Calculated properties

compound; space group; system; method; remark; computed band gap [eV]; measured
NiBiO2F; #8; -; r2SCAN+rVV10; -; 1.76; -
CaLa2IrO6; P-1; -; r²SCAN; -; 0.49; -
In5Gd3O12; #164; -; HSE06; -; 2.46; -
V3ZnO7; #62; -; r2SCAN+U; -; 1.79; -
Li16CuTi5Nb2Si8O41; #1; -; HSE06; -; 2.50; -
AlNi4MnMg2; #139; -; r²SCAN; -; 0.00; -
ScClF6; #63; -; HSE06; -; 5.41; -
Mn3ScSi; #6; -; r²SCAN; -; 0.00; -
Zr2PON; Pbca; -; r2SCAN+rVV10; -; 0.16; -
Bi8Nd11Na17O36; #8; -; HSE06; 4f levels left out; 1.32; -
RbNaZn2Se3; C2/c; no spin; r²SCAN; -; 2.15; -
Mo2AgAsS3; #6; -; HSE06; -; 1.44; -
Mg3SeS2; #9; -; r²SCAN; -; 3.74; -
MgMoO4; P-1; -; r²SCAN; -; 2.98; MgMoO4 (C2/m): optical gap 4.97 eV (the energy at which the edge's Urbach tails converge, from 100 to 500 K, by optical absorption, on a single crystal)
GaCaSb2; #12; -; r²SCAN; -; 0.00; -
SnPtTh; #216; -; HSE06 with spin-orbit coupling; -; 0.95; -
Sr3La2Sb4; P41; -; r²SCAN; -; 0.82; -
CrAgIn8; P4mm; -; r²SCAN; -; 0.00; -
CrPoI; F-43m; -; HSE06; -; 1.05; -
ReTiO4; #65; -; r²SCAN; -; 0.00; -
VMg4O5; #166; -; HSE06; -; 3.12; -
Al8GdSr3O16; #4; -; HSE06; -; 1.01; -
TaTiCuO5; #12; -; r²SCAN; -; 1.19; -
RuAl2Si; P42/mnm; -; r²SCAN; -; 0.00; -